At the SevenNet-l3i5 (machine-learned potential) level, B20 cobalt monosilicide in No. 198 shows a volume per atom of 10.9 A^3/atom.
At the GGA-PBEsol level, TaNb3 in No. 223 (fixed TaMo3 cell) shows a calculated band gap of 0.00 eV.
According to HSE06@PBE, Mo2S3Se in No. 156 (under uniaxial strain of +2.4% in the [1-100] direction) has a calculated band gap of 1.14 eV. Experiment gives Mo2S3Se (alloy, P63/mmc) an optical gap of 1.79 eV (1 layer, photoluminescence).
At the PET-MAD-S 1.6 (machine-learned potential) level, TaPbS2 in No. 194 (biaxial ε∥ = -2.4%, (0001) plane) shows an energy difference ΔE with respect to the unstrained lattice of 15.17 meV atom⁻¹ and an average in-plane stress (tensile positive) of -4.768 GPa.